orthorhombic TiTaGe2 [Pmmm] | r²SCAN | enthalpy of formation -0.17 eV atom⁻¹
tetragonal TlYSe2 [I4/mcm] | LDA | conduction-band effective mass 0.36 m0
antifluorite K2O [Fm-3m] | PBEsol | average volume per atom 21.1 Å³/atom [experimental value: volume = 22.22 Å³/atom (diffraction)]
SrPb3 [Pm-3m] | SCAN | theoretical electronic band gap 0.00 eV [experimental value: band gap = 0 eV (a metal, no gap)]
AuCu3-type YIn3 [Pm-3m] | r²SCAN | N(E) within ~0.2 eV of E_F 0.422 states/eV per atom | average band velocity magnitude at E_F 7.323 10⁵ m/s
cubic HfNiGe [F-43m], in the TiNiGe lattice | PBEsol0 | theoretical minimum vertical band gap 2.288 eV | largest local magnetic moment (spin contribution) 0.000 μ_B
trigonal PdAuGaSb [P3m1], in the PdAuSnSb lattice | PBEsol | in-plane ρ_0 × λ (⊥ c) 11.47 10⁻¹⁶ Ω m² | ρλ along the c-axis 14.06 10⁻¹⁶ Ω m²
cubic LiHgP [F-43m] | PBEsol | average volume per atom 18.6 Å³/atom
cubic AuCuIn [F-43m] | PET-OMat-S (machine-learned potential) (remark: without LO-TO splitting) | highest-frequency Γ mode without LO–TO splitting 142 cm-1
tetragonal HfTaNbC3 [I4mm] | MS2 | N(E) within ~0.2 eV of E_F 0.302 states/eV per atom
tetragonal Ta3HfC4 [P4/mmm] | PBEsol (remark: without LO-TO splitting) | highest-frequency Γ mode without LO–TO splitting 643 cm-1
zinc-blende ZnSe [F-43m], (001) in-plane biaxial strain of +2% | AM05 | average volume per atom 23.5 Å³/atom [experimental value: unstrained ZnSe (F-43m): volume = 22.76 Å³/atom (diffraction)]
rhombohedral Ta2NbN3 [R32] | r2SCAN+rVV10 (remark: doubtful: it includes the strain energy of another functional's geometry) | enthalpy of formation -1.40 eV atom⁻¹
trigonal AlBNP [P3m1] | PBEsol | harmonic average of the effective mass of holes over crystal directions 0.393 m0 | isotropic shear modulus μ (Hill approximation) 115.2 GPa | modulus of elasticity (Hill average) 282.1 GPa | single-crystal elastic constant C11 369.1 GPa | single-crystal elastic constant C12 84.52 GPa
Heusler ZrNi2Al, in the ZrNi2Ga lattice | LDA | net magnetization 0.00 Bohr magnetons per atom
cubic AuAgIn [F-43m] | PET-MAD-S 1.6 (machine-learned potential) | average volume per atom 22.3 Å³/atom
zinc-blende ZnS | GW (G0W0 from PBEsol) | theoretical minimum vertical band gap 3.359 eV [experimental value: band gap = 3.6 eV (sphalerite, at Γ)]
NbHfCN [P4/mmm] | r²SCAN | enthalpy of formation -1.27 eV atom⁻¹
SiSn [P-6m2], +1.5% biaxial strain in the (0001) plane | PBEsol | single-crystal elastic constant C44 27.68 GPa | E(ε) − E(0) 4.939 meV atom⁻¹ | ⟨σ_∥⟩ (tension positive) 1.987 GPa | Poisson's ratio (Voigt–Reuss–Hill average) 0.238 | longitudinal wave speed c_L in a polycrystal 4.785 km/s | polycrystalline transverse sound velocity 2.807 km/s
rutile SnO2 [P42/mnm], -1.5% (001) biaxial strain, out-of-plane dimension fixed | PBEsol | nearest-neighbor distance averaged over all atoms 2.034 angstrom | shortest Sn nearest-neighbour distance 2.034 angstrom | distance from Sn to its farthest first-shell neighbor 2.060 angstrom
tetragonal perovskite PbTiO3, (001) in-plane biaxial strain of -1% | r²SCAN (remark: doubtful) | conduction-band effective mass 0.95 m0
rock-salt NaBr, (111) in-plane biaxial strain of +1% | PBEsol | theoretical electronic band gap 4.00 eV [experimental value: unstrained NaBr (NaCl structure, Fm-3m): band gap = 7.5 eV (approximate value)]
orthorhombic AlCu3 [Pmmm] | r²SCAN | average volume per atom 12.1 Å³/atom
calcite-type MgCO3, +1% (0001) biaxial strain, out-of-plane dimension fixed | PBEsol | conduction-band effective mass 1.16 m0
trigonal BAlPSb [P3m1] | LAK (remark: doubtful: it includes the strain energy of another functional's geometry) | enthalpy of formation -0.14 eV atom⁻¹
cubic GaP | PBEsol | average volume per atom 20.1 Å³/atom [experimental value: volume = 20.24 Å³/atom (diffraction)]
tetragonal Ca3BN3 [P4/mmm], (001) in-plane biaxial strain of -3.6% | SevenNet-l3i5 (machine-learned potential) | lowest optical phonon frequency at Γ (imaginary shown as negative) 99.17 cm-1
AlB2-type TaB2 [P6/mmm] | r²SCAN | average volume per atom 9.1 Å³/atom [experimental value: volume = 8.90 Å³/atom (diffraction)]
trigonal CdAs2O6 [P-31m], under 3 GPa | HSE06 | theoretical electronic band gap 3.91 eV
trigonal GeSi3 [P3m1], (0001) in-plane biaxial strain of +1.6% | GFN1-xTB (tight binding) | conduction-band effective mass 0.31 m0
L12 TiPd3, -0.8% [001] uniaxial strain | r²SCAN | ρλ along the c-axis 31.05 10⁻¹⁶ Ω m² | E(ε) − E(0) 0.508 meV atom⁻¹ | stress along the uniaxial loading direction (positive for tension) -1.362 GPa
gamma-TiAl [P4/mmm], at 6 GPa | vdW-DF-cx | N(E) within ~0.2 eV of E_F 0.880 states/eV per atom | average band velocity magnitude at E_F 3.758 10⁵ m/s | direction-averaged Drude plasma frequency 5.061 eV | intraband plasma frequency ω_p (E ∥ ab) 5.235 eV | bare c-axis plasma frequency ω_p,c 4.694 eV | ⟨ρλ⟩ (orientational average) 8.370 10⁻¹⁶ Ω m²